Computed values

GeO2 in I41/amd, (100) surface; r2SCAN; surface formation energy 1.1 J m-2
Cu2TaAl in P3m1; r2SCAN; density 10.14 g cm⁻³; energy above the convex hull of competing phases 120 meV atom⁻¹; cohesive energy of the solid 4.96 eV per atom; N(EF) 0.53 per eV per atom
hexagonal BMn6Si2 (11-21) surface in P-62m; r2SCAN; surface formation energy 1.9 J m-2
Cs2LaF5 in Pnma, anion: F, per: gas, start: crystal; r2SCAN; energy of hydrolysis by water vapour with loss of HF 0.95 eV per HF
tetragonal B2Fe3Ir5 in P4/mbm; r2SCAN; E_f -0.2 eV per atom
SnS3 in P-3; r2SCAN+rVV10; density 3.78 g cm⁻³; energy above the convex hull of competing phases 28 meV atom⁻¹; cohesive energy of the solid 3.54 eV per atom
hexagonal SeV in P6_3/mmc; r2SCAN+rVV10; atomic volume 18 Å3/atom; vs experimental value: volume = 16.59 Å³/atom (diffraction)
trigonal AlMg3Mo6N12Ni (2-1-12) surface in P312; r2SCAN; surface formation energy 2.4 J m-2
Fe9Ge in C2; r2SCAN; atomic volume 12 Å3/atom
monoclinic O5TaW in P2_1/m; r2SCAN+U; density 7.69 g cm⁻³; energy above the convex hull of competing phases 49 meV atom⁻¹
monoclinic O5P2 in C2; r2SCAN; atomic volume 12 Å3/atom; vs experimental value: O5P2 (Pnma): volume = 11.50 Å³/atom (233 K, diffraction)
tetragonal Ga2Sn3Sr in P4_2/mmc; r2SCAN; total magnetic moment per atom 0.0 μB/atom
tetragonal ordered Sc0.8Al0.2N in I4/m; r2SCAN; density 4.25 g cm⁻³; energy above the convex hull of competing phases 124 meV atom⁻¹; cohesive energy of the solid 6.31 eV per atom
VCrAl in P-3m1, double counting: fixed, bands: r2scan, kelvin: 600; r2SCAN+DMFT at 600 K with a fixed double counting; minimum of the magnetic-ion character at the VBM and at the CBM (DMFT, 0 if gapless or if the gap is set by a wide band) 0.00 %
ScPd2Bi in I4/mmm; r2SCAN+rVV10; atomic volume 18 Å3/atom
hexagonal ordered Rb0.5K0.5S in P-62m; derived from G0W0@HSE06; band gap increase from HSE06 to G0W0 1.82 eV